1. 3R-cuprous chromite: BLYP cell volume per atom 11.5 A^3/atom [experiment: volume = 10.91 Å³/atom (diffraction)]
2. Ti5Ge3 [P63/mcm]: HSE06 cell volume per atom 15.9 A^3/atom [experiment: volume = 16.06 Å³/atom (diffraction)]
3. SrIn2O4 (strontium indate) [Pnma]: r2SCANh cell volume per atom 13.2 A^3/atom [experiment: volume = 13.10 Å³/atom (diffraction)]
4. Fe2P [P-62m]: HSEsol cell volume per atom 12.1 A^3/atom [experiment: volume = 11.46 Å³/atom (295 K, diffraction)]
5. Sr2SnSe5 [P21212]: B3LYP cell volume per atom 29.5 A^3/atom [experiment: volume = 26.99 Å³/atom (293 K, diffraction)]
6. Cd4As2Br3 [Pa-3]: PBEsol cell volume per atom 27.9 A^3/atom [experiment: volume = 27.95 Å³/atom (150 K, diffraction)]
7. double perovskite Sr2InNbO6 [P21/c]: revPBE+D3 cell volume per atom 13.5 A^3/atom [experiment: volume = 13.36 Å³/atom (diffraction)]
8. CrSb2 [Pnnm]: PBE+D3 (remark: D3 may have made this false) cell volume per atom 22.1 A^3/atom [experiment: volume = 22.59 Å³/atom (diffraction)]
9. RhSn2 [I4/mcm]: LDA cell volume per atom 18.9 A^3/atom [experiment: volume = 19.25 Å³/atom (diffraction)]
10. sillenite-type bismuth silicon oxide: rev-vdW-DF2 cell volume per atom 15.8 A^3/atom [experiment: volume = 15.63 Å³/atom (diffraction)]
11. Ni3Sn-type lanthanum trialuminide: PBE0 cell volume per atom 22.2 A^3/atom
12. NaYbS2 [R-3m]: BEEF-vdW cell volume per atom 22.9 A^3/atom [experiment: volume = 21.68 Å³/atom (293 K, diffraction)]
13. marcasite ruthenium diphosphide: B3LYP cell volume per atom 15.0 A^3/atom [experiment: volume = 14.42 Å³/atom (diffraction)]
14. Sm2Mn3Sb4S12 [C2/m]: optB88-vdW cell volume per atom 22.0 A^3/atom [experiment: volume = 22.05 Å³/atom (293 K, diffraction)]
15. M'-YTaO4 [P2/c]: B3LYP cell volume per atom 12.7 A^3/atom [experiment: volume = 12.21 Å³/atom (diffraction)]
16. Li2MoO3(TeO3) [P21/c]: HSE06+D3 cell volume per atom 11.6 A^3/atom [experiment: volume = 12.17 Å³/atom (293 K, diffraction)]
17. Rb2Zn3(SeO3)4 [P21/c]: HSE06 cell volume per atom 18.4 A^3/atom [experiment: volume = 17.32 Å³/atom (293 K, diffraction)]
18. YNiC2 [Amm2]: LDA cell volume per atom 11.5 A^3/atom
19. PbF2 [Fm-3m]: r2SCAN0 cell volume per atom 17.1 A^3/atom [experiment: volume = 17.46 Å³/atom (diffraction)]
20. Ti4Ni2O [Fd-3m]: PBE0 cell volume per atom 12.8 A^3/atom [experiment: volume = 12.98 Å³/atom (diffraction)]
21. beta-gallium(III) selenide: revPBE+D3 cell volume per atom 24.0 A^3/atom [experiment: volume = 24.56 Å³/atom (diffraction)]
22. CsLu7S11 [Cmce]: r2SCAN+D4 cell volume per atom 25.0 A^3/atom [experiment: volume = 25.13 Å³/atom (293 K, diffraction)]
23. skutterudite rhodium triantimonide: revPBE+D3 cell volume per atom 24.4 A^3/atom [experiment: volume = 24.59 Å³/atom (diffraction)]
24. Ca4PrO(BO3)3 [Cm]: PBE+D3 cell volume per atom 12.8 A^3/atom [experiment: volume = 13.05 Å³/atom (296 K, diffraction)]